First-principles data

Within r2SCAN meta-GGA, Cu₂GaRuO₄ (space group P3̄m1, trigonal) is found to have a magnetization M of 0.1 μ_B/atom.
Within r2SCAN+rVV10, Ba₂MgAu (space group R3m, rhombohedral) is found to have a magnetization M of 0.0 μ_B/atom.
In the lab, CrSb2 (I4/mcm) shows a saturation moment per atom of 0.4 μB (saturation moment). CrSb₂ (space group P1̄, triclinic) was studied in r2SCAN meta-GGA, where its magnetization M equals 0.0 μ_B/atom.
Within r2SCAN+rVV10, Sr₆PdN (space group C2/m, monoclinic) is found to have a magnetization M of 0.0 μ_B/atom.
CeYCu2O2S2 (space group P4mm) was studied in r2SCAN meta-GGA, where its magnetization M equals 0.1 μ_B/atom.
Ba₃Sr₂Sb₃ (space group P6₃/mcm, hexagonal) was studied in r2SCAN+rVV10, where its magnetization M equals 0.0 μ_B/atom.
CsCoPuCl₆ (space group P2₁, monoclinic) was studied in r2SCAN+U+rVV10, where its magnetization M equals 0.2 μ_B/atom.
Ba₃Np₂O₄N₃ (space group P1̄, triclinic) was studied in r2SCAN meta-GGA, where its magnetization M equals 0.0 μ_B/atom.
EuCoF₆ (space group P1̄, triclinic) was studied in r2SCAN+U, where its magnetization M equals 0.0 μ_B/atom.
Within r2SCAN+rVV10, Rb₆AlS₄ (space group P6₃mc, hexagonal) is found to have a magnetization M of 0.0 μ_B/atom.
Within r2SCAN+rVV10, K₂Pu₂HfSe₆ (space group C2/m, monoclinic) is found to have a magnetization M of 0.0 μ_B/atom.
LaSn (space group Cmcm, orthorhombic) was studied in r2SCAN meta-GGA, where its magnetization M equals 0.0 μ_B/atom.
Within r2SCAN+U, CaY₃Ti₄O₁₂ (space group P1, triclinic) is found to have a magnetization M of 0.1 μ_B/atom.
Within r2SCAN+rVV10, Cs₈I₃Br₄ (space group C2/m, monoclinic) is found to have a magnetization M of 0.0 μ_B/atom.
Within r2SCAN meta-GGA, Sr₆ZnAl (space group I4/mmm, tetragonal) is found to have a magnetization M of 0.0 μ_B/atom.
Ba₆Sn₂N (space group P2₁/c, monoclinic) was studied in r2SCAN meta-GGA, where its magnetization M equals 0.0 μ_B/atom.